Computed values

| compound | symmetry | system | method | cell volume per atom [Å³ per atom] | expt. |
|---|---|---|---|---|---|
| Cd5MgS6 | P3m1, trigonal | - | GGA-PBEsol | 24.4 | - |
| defect chalcopyrite CdGa2S4 | I-4 | - | GGA-PBE | 23.5 | volume = 22.37 Å³/atom (diffraction) |
| Al2PAs | R3m, rhombohedral | - | SevenNet-l3i5+D3(BJ) (machine-learned potential) | 21.4 | - |
| Ti3Cu2Al2 | I4mm | -3% biaxial strain in the (001) plane | GGA-PBEsol | 14.2 | - |